Calculated properties

Q: What does HSE06+D3 give for SeS (space group P3221)?
A: The magnetization M is 0.00 Bohr magnetons per atom.

Q: What does HSE06 give for rhombohedral KYNb6Cl18 (space group R3, no. 146)?
A: The calculated energy gap is 1.57 eV.

Task: estimate the r2SCAN+U result for the (001) surface of BaSr11Fe8O24 (space group Cm).
Answer: surface energy per unit area 0.86 J/m²

Q: What does r2SCAN give for cubic ordered Ge0.125Si0.875C (space group F-43m, no. 216)?
A: The average volume per atom is 10.5 A^3/atom.

Q: What does r2SCAN+rVV10 give for the (101) face of monoclinic GdBi8Ge7SbTe19 (space group Cm, no. 8) (remark: perhaps lowered by a distortion)?
A: The surface energy per unit area is 0.40 J/m².

Task: estimate the r2SCAN result for tetragonal BiVO4 (space group I41/acd, no. 142).
Answer: weighted surface energy of the Wulff shape 0.35 J/m², surface area fraction of the dominant form on the equilibrium crystal shape 79 %, flatness of the minimum-surface-energy crystal shape 1, elongation of the Wulff shape 2.17, sphericity Ψ of the equilibrium particle shape 0.79 and formation energy E_f of 5 nm NPs -2.044 eV/atom

Q: What does HSE06 give for Cs2CaAt2I2 (space group I4/mmm)?
A: The calculated smallest valence-to-conduction band separation at the same k-point is 4.38 eV.

Task: estimate the r2SCAN result for RbTi5O8 (space group Pm).
Answer: shear modulus of elasticity 45 GPa and E-modulus 118 GPa

Q: What does r2SCAN give for the (0001) face of trigonal SrIr2O6 (space group P-31m, no. 162)?
A: The surface energy per unit area is 0.88 J/m².

Task: estimate the PBEsol result for the (100) face of cubic Mo3Ir (space group Pm-3n, no. 223).
Answer: surface energy per unit area 3.17 J/m²

Task: estimate the r2SCAN result for triclinic KW5ReAsTe7 (space group P1, no. 1).
Answer: formation energy with respect to competing phases 93 meV atom⁻¹, cohesive energy 4.63 eV/atom and total density of states (TDOS) at EF 0.39 per eV per atom

Task: estimate the the study of a defect (r2SCAN+rVV10, against HSE06's band edges) result for S-site Cl in trigonal Ag2HfS3 (space group P31m, no. 157).
Answer: defect formation energy at mid-gap under the most favorable growth conditions 0.33 eV

Q: What does HSEsol give for tetragonal SrZn15SnGe15Sb32 (space group P-4, no. 81)?
A: The E_f is -0.02 eV/atom.

Task: estimate the r2SCAN, against HSE06's band edges result for a H interstitial in rhombohedral ordered BeTe0.5Se0.5 (space group R3m, no. 160).
Answer: donor level below the CBM 1.98 eV, acceptor charge transition level referenced to the VBM 0.54 eV, ionisation energy of the defect's deepest level with respect to the closer band edge 0.54 eV and ΔE_form(H_i, q = +1) at the VBM 1.69 eV

Q: What does HSE06 give for Cs3K(SO4)Te (space group R3m)?
A: The E_f is -1.67 eV/atom.

Q: What does r2SCAN give for tetragonal TiSiAs (space group P4/nmm, no. 129)?
A: The ρ_calc is 5.32 g cm⁻³, the formation energy with respect to competing phases is 50 meV atom⁻¹, the cohesive energy is 4.73 eV/atom and the total density of states (TDOS) at EF is 0.35 per eV per atom.

Q: What does r2SCAN give for orthorhombic Y3Ni2CuSi5S (space group Pmmn, no. 59)?
A: The magnetization M is 0.00 Bohr magnetons per atom.

Task: estimate the DD-RSH-CAM result for akimotoite (MgSiO3) (space group R-3, no. 148).
Answer: calculated energy gap 10.24 eV
In experiments on MgSiO3 (enstatite, Pbca), the band gap is 8.8 eV (300 K, normal-incidence specular reflectance).

Task: estimate the HSE06 result for rutile-type ZrO2.
Answer: average volume per atom 12.8 A^3/atom
As measured, ZrO2 (P21/c) has a volume of 11.73 Å³/atom (298 K, diffraction).

Q: What does PBEsol give for tetragonal Nb5Tl2Te2 (space group I4/mmm, no. 139)?
A: The E_f is -0.16 eV/atom.

Q: What does HSE06 give for tetragonal Ca2Al6O11 (space group P42/mnm, no. 136)?
A: The calculated smallest valence-to-conduction band separation at the same k-point is 6.54 eV.

Q: What does r2SCAN give for the (2-10) face of triclinic Ti9O2N8 (space group P-1, no. 2)?
A: The work function is 2.84 eV.

Task: estimate the r2SCAN result for triclinic GdBiV5O14(PO4) (space group P1, no. 1).
Answer: compression modulus 30 GPa

Task: estimate the r2SCAN result for orthorhombic LaReBeB3 (space group Pbam, no. 55).
Answer: ρ_calc 8.44 g cm⁻³, formation energy with respect to competing phases 143 meV atom⁻¹ and cohesive energy 6.01 eV/atom